## AlKTe2 (space group I-42d)
HSE06 hybrid DFT results
volume: 36.8 A^3/atom

## FeWCl6 (space group P1)
r2SCAN+U+rVV10 results
volume: 24.3 A^3/atom

## La2GeI2 (space group P-3m1)
r2SCAN+D4 results
volume: 38.3 A^3/atom
expt.: volume = 37.29 Å³/atom (diffraction)

## Co4Mn2NbGe (space group P4/mmm)
r2SCAN meta-GGA results
volume: 12.4 A^3/atom

## ScFeO3 (space group R-3)
r2SCAN+U results
volume: 11.0 A^3/atom

## AgSi2BP4 (space group I-4)
HSEsol results
volume: 16.8 A^3/atom

## Y2CuCoO6 (space group P21/m)
r2SCAN+U results
volume: 10.6 A^3/atom

## VF3 (space group R-3c)
r2SCAN+U results
volume: 12.6 A^3/atom
expt.: volume = 12.95 Å³/atom (diffraction)